crystal; symmetry; system; method; remark; magnetization M [μB/atom]; measured
Ti₄Rh₅Ni; P4/mmm; -; optB88-vdW; -; 0.00; -
FeCoSn₂; P2/m; -; GGA-PBEsol; -; 0.36; -
MoCrGe2S2; P2/m; -; GGA-PBEsol; -; 0.00; -
SrRuS₃; Imma; -; PBE+rVV10L; -; 0.35; -
HgCr₂S₄; Fd3̄m; uniaxial strain ∥ [001]: -2%; DFT-LDA; -; 0.85; unstrained HgCr2S4 (spinel, Fd-3m): saturation moment per atom 0.764 μB
FeB; Pnma; uniaxial strain ∥ [100]: -4.5%; GGA-PBEsol; -; 0.51; unstrained FeB (Pnma): saturation moment per atom 0.56 μB (extrapolated to 0 K)
CoNi₃; R3̄m; -; DFT-LDA; -; 0.84; CoNi3 (alloy, Fm-3m): saturation moment per atom 0.9625 μB (magnetic induction)
MnS; P6₃/mmc; under 10 GPa; r²SCAN; -; 0.00; -
Lu2MnGeTe5; P3m1; on the lattice of Sc2MnGeTe5; DFT-LDA; -; 0.54; -
Hf₂TiVO₈; Cm; uniaxial strain ∥ [001]: -2.25%; GGA-PBEsol; -; 0.08; -
Mn2FePt9; P4/mmm; -; DFT-LDA; -; 1.07; -
Hf3V2N5; R-3m; +3% uniaxial strain along [0001], other dimensions held; GGA-PBE; doubtful; 0.13; -